compound  symmetry  case  functional  result  experiment
Pb₂CuZr  P4/nmm  keeping the ZrCuSn₂ lattice  PBE  DOS near EF (about ±0.2 eV) 0.515 states/eV per atom  -
AuIn2Sn2Sb  R3m  +1.2% biaxial strain in the (0001) plane  PBEsol  average volume per atom 27.2 A^3/atom  -
AlInScN₃  P3m1  -0.5% biaxial strain parallel to (0001)  PBEsol  lowest optical phonon frequency at Γ (imaginary shown as negative) 132.8 cm^-1; average high-frequency dielectric constant 8.194; mean long-wavelength refractive index 2.863; birefringence (ne − no) 0.004  -
AlCuCl₄  P4̄2c  under +1.5% shear between [001] and [110]  PBEsol  computed E_gap 2.60 eV  unstrained AlCuCl4 (P-42c): optical gap 4.39 eV (powder, diffuse reflectance)